Simulation summary

At the DFT-HSE06 level, ordered Mg0.5Zn0.5O in R-3m (-0.8% strain applied along the [0001] axis) shows a calculated direct band gap of 4.111 eV. Experimentally, Mg0.5Zn0.5O (alloy, P63mc) has a band gap of 4.5 eV (film).

At the r2SCAN+D3(BJ)+SOC level, CuGa2AsS2 in I-4m2 shows a calculated direct band gap of 0.450 eV.